Q: What does DFT (PBEsol) give for Cs2Se3 (space group Cmc21) (remark: doubtful)?
A: The static dielectric constant is 9.5.

Q: What does DFT (PBE) give for YKS$_{2}$ (space group R$\bar{3}$m) (+1.5% axial strain in the [1$\bar{1}$00] direction)?
A: The static dielectric constant is 12.6.

Q: What does DFT (PBEsol) give for βII-trilithium vanadate?
A: The static dielectric constant is 6.7.
When it is measured, the static permittivity is 6.65 (powder, microwave dielectric measurement).

Task: estimate the DFT (PBE) result for Ti$_{2}$PbBaO$_{6}$ (space group P4mm).
Answer: static dielectric constant 41.2

Q: What does DFT (PBE) give for CdZnS2 (space group P-4m2) (+0.5% biaxial strain in the (110) plane)?
A: The static dielectric constant is 10.0.

Task: estimate the DFT (PBEsol) result for CsCl-type rubidium iodide (space group Pm$\bar{3}$m).
Answer: static dielectric constant 8.1
Measurements on RbI (Fm-3m) find a static permittivity of 4.94.

Q: What does PBE+D3(BJ) give for 2H-lead diiodide (-1.2% (0001) biaxial strain)?
A: The static dielectric constant is 15.7.
In the lab, unstrained PbI2 (hexagonal, P-3m1) shows a static permittivity of 21.

Q: What does PBE+D3(BJ) give for LiH$_{2}$N (space group P4$_{2}$/ncm)?
A: The static dielectric constant is 6.4.

Q: What does DFT (PBEsol) give for t-zirconium oxide?
A: The static dielectric constant is 50.0.
In the lab, it shows a static permittivity of 26 (tetragonal, ceramic, 298 K, at 100 kHz).

Task: estimate the DFT (PBEsol) result for GaScCu$_{2}$O$_{4}$ (space group P$\bar{3}$m1).
Answer: static dielectric constant 12.0

Q: What does DFT (PBEsol) give for chalcopyrite magnesium silicon diphosphide (space group I$\bar{4}$2d) (remark: doubtful)?
A: The static dielectric constant is 11.4.

Q: What does DFT (PBEsol) give for rock-salt LiCl (space group Fm-3m) (+3% biaxial strain in the (111) plane)?
A: The static dielectric constant is 13.9.
Experiment gives unstrained LiCl (Fm-3m) a static permittivity of 11.1.